r2SCAN+rVV10 predicts that Cu3ZnTi24Se48Br (Pm) has an energy of formation of -1.22 eV per atom.
r2SCAN+rVV10 gives the (0001) facet of trigonal CsLa2SbS2 (P-3m1) an ionization potential of 0.88 eV.
DFT (r2SCAN) predicts that the (121) facet of triclinic Be8Ge8BiP15 (P1) (remark: may be polar) has a surface energy of 1.09 J/m².
hybrid DFT (HSE06) gives tetragonal Cu2AlBTe4 (I-4) an energy of formation of -0.22 eV per atom.
r2SCAN+rVV10 predicts that monoclinic Ba3HgTe2Se2 (C2/m) has a volume of 37.2 Å³ per atom.
DFT (r2SCAN) gives orthorhombic Co7Ir3 (Amm2) a net moment of 1.51 μB per atom.
DFT (r2SCAN) gives the (001) facet of tetragonal W2CoSn (I4/mmm) a surface energy of 0.27 J/m².
hybrid DFT (HSE06) gives rhombohedral BeGaPTe (R3m) a calculated least direct gap of 2.11 eV and a calculated band gap with spin-orbit coupling of 1.79 eV.
DFT (r2SCAN) predicts that neutral V(La) in triclinic LiLa4Au2As8 (P1) has a change of the net moment by a vacancy of 0.00 μB.
DFT (r2SCAN) gives rhombohedral ScZrMnAl3 (R3m) a bulk modulus of 101 GPa.
DFT (r2SCAN) gives rhombohedral Hf15TiO9N15 (R3) an energy of formation of -2.51 eV per atom.
DFT (r2SCAN) predicts that trigonal WO3 (P-3m1) has a volume of 14.3 Å³ per atom. As measured, WO3 (P21/c) has a volume of 13.22 Å³/atom (diffraction).
r2SCAN+rVV10 predicts that monoclinic Li2Mg5In2O9 (C2/m) has an energy of formation of -2.55 eV per atom.
DFT (r2SCAN) predicts that monoclinic ordered AlAs0.125P0.875 (P2/m) has a density of 2.52 g/cm³ and a cohesive energy of 4.15 eV/atom.
hybrid DFT (HSE06) gives orthorhombic ZnBeSi2N4 (Pmc2_1) an assured density-of-states mass of the electrons in HSE06 of 0.47 mₑ and a least vertical distance from the electrons' band to the next, near its edge, in HSE06, up to 5 eV of 1.34 eV.
DFT (r2SCAN) predicts that the (010) facet of monoclinic Cr3Nb9S16 (P2_1) (remark: on the CrNb side of (010), with the saddle 0.22 eV below the gas) has a barrier to splitting gaseous CH4 in r2SCAN of 0.00 eV.
DFT (r2SCAN) gives antiperovskite Mn3ZnN (Pm-3m) a shear modulus of 79 GPa and a Young's modulus of 197 GPa.
DFT (r2SCAN) predicts that the (130) facet of orthorhombic Zr3AlO (Cmcm) has a work function of 3.78 eV.
HSE06+D3 gives scheelite-type NH4IO4 a calculated band gap of 4.71 eV.
r2SCAN+rVV10 gives Mg4MnTe5 (I-4) an energy of formation of -0.93 eV per atom.
DFT (r2SCAN) gives hexagonal HfTaB4 (P6/mmm) a net moment of 0.00 μB per atom.
r2SCAN+U predicts that trigonal Ca2Fe2O5 (P-3m1) has a calculated band gap of 1.97 eV.
r2SCAN+rVV10 gives cubic CuRh2Te4 (Fd-3m) a bulk modulus of 87 GPa.
r2SCAN+rVV10 predicts that monoclinic In4SnSe2S6 (Cm) has a density of 4.90 g/cm³, an energy above competing phases of 18 meV/atom and a cohesive energy of 3.60 eV/atom.
DFT (r2SCAN) predicts that hexagonal LiNbW3S8 (P6_3/mmc) has a density of 6.30 g/cm³, an energy above competing phases of 4 meV/atom and a cohesive energy of 5.36 eV/atom.
DFT (r2SCAN) predicts that cubic Zn4GeSiO8 (F-43m) has a bulk modulus of 201 GPa.
DFT (r2SCAN) predicts that hexagonal Nb2FeAl3 (P6_3/mmc) has a root-mean-square Fermi velocity of 3.10 10⁵ m/s, a plasma frequency along a of 2.40 eV, a plasma frequency along b of 2.40 eV and a plasma frequency along c of 2.36 eV.
r2SCAN+rVV10 predicts that monoclinic GdBi10CrGe12Te36 (C2) (remark: the magnetic order is undecided) has a largest atomic moment of 7.05 μB, a magnetisation of 0.06 T and a lead of parallel spins over the best other order of 0.0 meV per magnetic atom.
hybrid DFT (HSE06) gives KLiC2 (Pmmn) a calculated band gap of 5.09 eV.
DFT (r2SCAN) gives hexagonal WRe2Ni9 (P6_3/mmc) (remark: the magnetic order is undecided) a largest atomic moment of 0.57 μB, a magnetisation of 0.00 T, a size of the spin polarisation at Fermi level of 0.00 % and a lead of parallel spins over the best other order of -3 meV per magnetic atom.
r2SCAN+rVV10 predicts that hexagonal Al2Te3 (P6_1) has a net moment of 0.00 μB per atom.
DFT (r2SCAN) gives orthorhombic BaPdSe (Cmcm) a volume of 27.9 Å³ per atom.